{"formula": "CsFeS₂", "sg": "Immm, No. 71", "case": "biaxial ε∥ = +1.5%, (001) plane", "xc": "SevenNet-0 (machine-learned potential)", "volume per atom [Å³ per atom]": 30.0, "observed": "unstrained CsFeS2 (Immm): volume 28.79 Å³/atom (diffraction)"}
{"formula": "Al2NP", "sg": "R3m", "case": "+3% biaxial strain in the (0001) plane, other dimensions held", "xc": "MACE-MPA-0 (machine-learned potential)", "energy difference ΔE with respect to the unstrained lattice [meV/atom]": 20.60, "mean biaxial stress (tension positive) [GPa]": 6.858}
{"formula": "Mn₂IrCo", "sg": "C2/m, No. 12", "case": "biaxial ε∥ = +1%, (001) plane", "xc": "PBEsol", "remark": "not the ground state", "theoretical band-gap energy [eV]": 0.00}
{"formula": "ordered Sn₀.₂₅Si₀.₇₅", "sg": "Fmm2, No. 42", "case": "ε = +3% along [001], all other strain components zero", "xc": "PET-MAD-S 1.6 (machine-learned potential)", "lowest optical phonon frequency at Γ (imaginary shown as negative) [cm-1]": 115.8}
{"formula": "GeSi₃C₃Sn", "sg": "P3m1, No. 156", "case": "biaxial ε∥ = +1.5%, (10-10) plane", "xc": "CHGNet 0.3.0 (machine-learned potential)", "volume per atom [Å³ per atom]": 14.2}
{"formula": "Cu4In3AlO8", "sg": "P2/m", "case": "-0.5% uniaxial strain along [001]", "xc": "PBEsol", "volume per atom [Å³ per atom]": 12.7}
{"formula": "ordered InTe₀.₅Se₀.₅", "case": "isolated sheet, in-plane strain: -1%, biaxial", "xc": "r2SCAN", "electron effective mass m* [m_0]": 0.46}
{"formula": "ordered W₀.₅Mo₀.₅S₂", "case": "isolated sheet, in-plane uniaxial ε = +3%, ⊥ shortest lattice translation", "xc": "PBEsol", "energy difference ΔE with respect to the unstrained lattice [meV/atom]": 10.31, "in-plane uniaxial stress (+ tensile, − compressive) [N/m]": 3.863}